GaRu2V (R-3m), spin polarization neglected
functional: r²SCAN
volume per atom: 13.4 Å³ per atom

GaIr3Mg2 (P-3m1)
functional: r²SCAN
volume per atom: 14.3 Å³ per atom

MnNi2Zn2 (P2/m)
functional: r²SCAN
volume per atom: 12.3 Å³ per atom

YNiGa (Pnma)
functional: r²SCAN
volume per atom: 17.8 Å³ per atom

MnNaO4Sn (Pnma)
functional: r2SCAN+U+rVV10
volume per atom: 11.4 Å³ per atom

Lu3RhPd2Ga3 (P-62m)
functional: r²SCAN
volume per atom: 18.4 Å³ per atom

CdNa2S2 (Iba2)
functional: r²SCAN
volume per atom: 24.0 Å³ per atom

Cr2S4Sr (Imma)
functional: r²SCAN
volume per atom: 20.9 Å³ per atom

Lu2MgS4 (Pnma)
functional: HSE
volume per atom: 23.6 Å³ per atom
observed: Lu2MgS4 (Fd-3m): volume = 23.44 Å³/atom (diffraction)

AgF7KTi (P21)
functional: r2SCAN+U
volume per atom: 15.0 Å³ per atom

AsBaCsP6 (P1)
functional: r2SCAN+rVV10
volume per atom: 30.8 Å³ per atom

CoPdAs (P-62m)
functional: r²SCAN
volume per atom: 13.4 Å³ per atom

Ag3NbO4 (P2/c)
functional: r²SCAN
volume per atom: 13.9 Å³ per atom

AgClF (Cmmm)
functional: r2SCANh
volume per atom: 20.2 Å³ per atom

AgSb2Sm (P4/nmm)
functional: r²SCAN
volume per atom: 25.3 Å³ per atom

K3FeO4 (P212121)
functional: r2SCAN+U
volume per atom: 16.9 Å³ per atom
observed: K3FeO4 (Pnma): volume = 17.15 Å³/atom (diffraction)

Ge2HoMo2Ru4 (P4/mmm)
functional: GGA-PBE
volume per atom: 16.4 Å³ per atom

CdCuF7Na2 (Imma)
functional: HSE
volume per atom: 13.4 Å³ per atom

NiOsTaTe2 (P21)
functional: r2SCAN+rVV10
volume per atom: 20.6 Å³ per atom

CuLuMgS3 (Cmcm)
functional: r²SCAN
volume per atom: 17.8 Å³ per atom

K2NiSb2 (Cmcm)
functional: r²SCAN
volume per atom: 31.2 Å³ per atom

KPd3Te3 (Immm)
functional: r2SCAN+rVV10
volume per atom: 26.5 Å³ per atom

AsF8Sb (P21/m)
functional: r2SCAN+D4
volume per atom: 15.2 Å³ per atom
observed: volume = 15.48 Å³/atom (diffraction)

Li2BaF4 (P2)
functional: r²SCAN
volume per atom: 11.7 Å³ per atom